Computed values

* triclinic CuMn2(PO4)3 (space group P-1, triclinic): DFT (r2SCAN) largest atomic moment 3.20 μB, magnetisation 0.00 T, lead of parallel spins over the best other order -10 meV per magnetic atom
* η-Zr3Zn3O: DFT (r2SCAN) largest atomic moment 0.04 μB, magnetisation 0.03 T, size of the spin polarisation at Fermi level 9 %
* tetragonal Ti3Cu4Al2 (space group I4/mmm, tetragonal): DFT (r2SCAN) (remark: the magnetic order is undecided) largest atomic moment 0.63 μB, magnetisation 0.07 T, size of the spin polarisation at Fermi level 5 %, lead of parallel spins over the best other order 0.0 meV per magnetic atom
* hexagonal Sc6FeSb2 (space group P-62m, hexagonal): DFT (r2SCAN) largest atomic moment 2.38 μB, magnetisation 0.05 T, size of the spin polarisation at Fermi level 56 %, lead of parallel spins over the best other order 6 meV per magnetic atom
* Mn5Co6Si (space group Immm): DFT (r2SCAN) largest atomic moment 3.08 μB, magnetisation 1.81 T, size of the spin polarisation at Fermi level 100 %, lead of parallel spins over the best other order 60 meV per magnetic atom
* tetragonal La2SiO2 (space group I4/mmm, tetragonal): r2SCAN+rVV10 largest atomic moment 0.55 μB, magnetisation 0.00 T, lead of parallel spins over the best other order -25 meV per magnetic atom
* α-europium(II) metaborate: DFT (r2SCAN) (remark: the magnetic order is undecided) largest atomic moment 6.76 μB, magnetisation 0.96 T, lead of parallel spins over the best other order 0.0 meV per magnetic atom
* orthorhombic Zr2CoNi (space group Amm2, orthorhombic): DFT (r2SCAN) largest atomic moment 0.91 μB, magnetisation 0.00 T, size of the spin polarisation at Fermi level 0.00 %, lead of parallel spins over the best other order -10 meV per magnetic atom
* cubic MnRh (space group Pm-3m, cubic): DFT (r2SCAN) (remark: the magnetic order is undecided) largest atomic moment 3.89 μB, magnetisation 0.00 T, size of the spin polarisation at Fermi level 0.00 %, lead of parallel spins over the best other order -1 meV per magnetic atom [experiment: MnRh (tetragonal CuAu (L1_0) type, P4/mmm): ordered moment 2.3 μB (for Mn, 77 K, neutron diffraction)]
* Fe8Co2Ga (space group C2/m): DFT (r2SCAN) largest atomic moment 2.85 μB, lead of parallel spins over the best other order 87 meV per magnetic atom
* VZnAl2 (space group P4/mmm): DFT (r2SCAN) largest atomic moment 1.66 μB, magnetisation 0.00 T, size of the spin polarisation at Fermi level 0.00 %, lead of parallel spins over the best other order -39 meV per magnetic atom
* MAX-phase V2GaN: DFT (r2SCAN) largest atomic moment 0.82 μB, magnetisation 0.00 T, size of the spin polarisation at Fermi level 0.00 %, lead of parallel spins over the best other order -12 meV per magnetic atom
* orthorhombic La3Cu2Sn3 (space group Cmcm, orthorhombic): DFT (r2SCAN) (remark: the magnetic order is undecided) largest atomic moment 0.18 μB, magnetisation 0.00 T, size of the spin polarisation at Fermi level 0.00 %, lead of parallel spins over the best other order -2 meV per magnetic atom
* Sr2MnSbO6 (space group I4/m): r2SCAN+U largest atomic moment 3.34 μB, magnetisation 0.37 T, lead of parallel spins over the best other order 8 meV per magnetic atom
* Y2NiMnO6 (space group P21/c): r2SCAN+U largest atomic moment 2.71 μB, magnetisation 0.54 T, lead of parallel spins over the best other order 13 meV per magnetic atom [experiment: ordered moment 3.12 μB (for Mn, 10 K, neutron powder diffraction), saturation moment per atom 0.497 μB (polycrystal, 5 K, magnetization up to 5 T)]
* monoclinic Pa3Au4Zn2 (space group C2/m, monoclinic): r2SCAN+rVV10 largest atomic moment 0.87 μB, magnetisation 0.00 T, size of the spin polarisation at Fermi level 0.00 %, lead of parallel spins over the best other order -7 meV per magnetic atom